Simulation summary

At the optB88-vdW level, MnOsAl (P4/nmm) (+2% uniaxial strain along [100], other dimensions held) shows a DOS within ~0.2 eV of E_F of 0.909 states/eV per atom.

At the r2SCAN meta-GGA level, MoN (P63/mmc) shows a DOS within ~0.2 eV of E_F of 0.355 states/eV per atom.

At the PET-OMat-S (machine-learned potential) level, chalcostibite CuSbS2 shows a lowest zone-centre optic mode frequency (negative when imaginary) of 33.27 cm-1.

According to rev-vdW-DF2, AlB2-type HfB2 (P6/mmm) (-3% uniaxial strain parallel to [11-20]) has a DOS within ~0.2 eV of E_F of 0.092 states/eV per atom, a ΔE vs. the undeformed cell of 16.70 meV per atom and a stress along the uniaxial loading direction (positive for tension) of -18.55 GPa.

At the r2SCAN meta-GGA level, orthorhombic Ir2MoZr3 (Cmmm) shows a formation energy from the elements of -0.70 eV per atom.

According to r2SCAN+rVV10, Mn2CoAl (F-43m) (-3% biaxial strain in the (110) plane) (remark: doubtful: the run may have ended in a false, metastable or unconverged electronic or spin state) has a volume of 12.3 Å3/atom.

At the HSE06 hybrid DFT level, delafossite CuYO2 (R-3m) shows a calculated minimum direct energy gap of 4.046 eV.

At the HSE06 hybrid DFT level, monoclinic Li2ThSr2Se5 (C2/m) shows a volume of 26.2 Å3/atom.

According to AM05, L21 SnPd2Y (at 5 gigapascals) has a calculated bandgap energy of 0.00 eV. Measurements on SnPd2Y (Fm-3m) at ambient pressure find a band gap of 0 eV (a metal, no gap).

According to HSE06 hybrid DFT, tetragonal Ru2LaGe2 (I4/mmm) (cell parameters taken from LaCo2Ge2) has a DOS within ~0.2 eV of E_F of 0.400 states/eV per atom.

According to DFT (PBEsol), AlBNP (Pmc21) has a volume of 11.5 Å3/atom.

According to GAM, rhombohedral BiK2CsF6 (R3) has a volume of 22.9 Å3/atom.